Computed values

Compound; Space group; Case; expt.; Method; Remark; Theoretical direct band gap [eV]
KTlI2; R3m; +4.5% uniaxial strain along [11-20]; -; r2SCAN meta-GGA; -; 3.260
rock-salt BaO; Fm-3m, #225; -; smallest direct gap 3.98 eV (NaCl type, single crystal, 2 K, direct gap at X point); HSE06 hybrid DFT; -; 3.355
rhombohedral Mg2Cd3S3Te2; R3m, #160; -; -; DD-r2SCANH; -; 1.556
GaAl2P3; Imm2; +3% biaxial strain in the (001) plane; -; AM05; -; 1.881
trigonal B4P3Sb; P3m1, #156; -; -; HSE06 hybrid DFT; -; 1.954
tetragonal Sr2GeO4; I4/mmm, #139; biaxially strained by +0.5% in the (001) plane; -; HSE06 hybrid DFT; -; 4.911
Ga3AlP2As2; Fmm2; +1.8% shear strain between [010] and [001]; -; DD-RSH-CAM; -; 2.044
TiMo3S2Se6; P3m1; -4.5% biaxial strain in the (0001) plane; -; GFN1-xTB (tight binding); doubtful: it relaxed to a cell whose proportions differ from the given one's by over 8%; 0.481
trigonal MgCd2Se3; P-3m1, #164; lattice fixed to that of MgCd2S3; -; HSE06 hybrid DFT; -; 1.878
orthorhombic HSF; P212121, #19; -; -; r2SCAN+D4; doubtful: it relaxed to a cell whose proportions differ from the given one's by over 8%; 2.644
hexagonal K3As; P63/mmc, #194; lattice fixed to that of K3P; -; r2SCAN50; -; 2.684
rhombohedral ordered Sr0.5Ca0.5Te; R-3m, #166; -; -; mBEEF; -; 3.258
InGeS3; C2/m; -3% biaxial strain in the (001) plane; -; HISS; -; 2.702
monoclinic Pb3Hg2Se3Te2; Cm, #8; -; -; HISS+SOC; doubtful: it relaxed to a cell whose proportions differ from the given one's by over 8%; 0.921
Sn3GeSe4; Cm; -; -; DFT (PBEsol); -; 0.974
CsGaSbH; P3m1; -; -; LDA (VWN); -; 0.429
K2Li4PSb; Pmm2; -; -; HSE06 hybrid DFT; -; 1.320
GaAl2P2As; I-4m2; +3% uniaxial strain along [110]; -; rSCAN; -; 1.867
orthorhombic TeO2; Fdd2, #43; +2% strain along the [010] axis, no transverse cell relaxation; unstrained TeO2 (alpha-TeO2 (paratellurite), P41212): smallest direct gap 3.79 eV (powder, diffuse reflectance spectroscopy); WC; doubtful: the k-points may have missed a band edge, or a crossing of bands; 3.668
trigonal GaGeP; P3m1, #156; +3% [0001]/[11-20] shear strain; -; r2SCAN+D3(BJ); -; 1.179
tetragonal KCl2F; P4/mmm, #123; lattice fixed to that of RbCl2F; -; r2SCAN meta-GGA; -; 2.758
rhombohedral K3MoO3F3; R3, #146; -; -; HSE06 hybrid DFT; -; 5.604
BaSrSn2Te4; P2/m; -; -; r2SCAN+SOC; -; 1.285
tetragonal scheelite BiVO4; -; +2% biaxial strain in (001), no Poisson relaxation; -; HSE06 hybrid DFT; -; 3.474
CuBC4N4; P-43m; -; -; GW (G0W0 from r2SCAN); -; 5.284
rhombohedral ordered Ga0.375Al0.625As; R3m, #160; -; -; r2SCAN0+SOC; -; 2.666
tetragonal Rb2AuH5; I4mm, #107; -; -; DFT (PBEsol); -; 1.623
rhombohedral Tl3AsSe3; R3m, #160; at p = 1.5 GPa; Tl3AsSe3 (R3m) at ambient pressure: band gap 1.3 eV; HSE03; -; 0.859
tetragonal AgInGa4S4Se4; P-42m, #111; +2.25% [110]/[001] shear strain; -; DFT-LDA; -; 0.574
AuBGeO4; I-4; -; -; HSE06 hybrid DFT; -; 2.568
In2Ga2AsP3; R3m; at 1 GPa; -; HSE06 hybrid DFT; -; 0.791
rhombohedral BaSb2Al2O7; R32, #155; under uniaxial strain of -2.4% in the [11-20] direction; -; HSE06 hybrid DFT; -; 4.648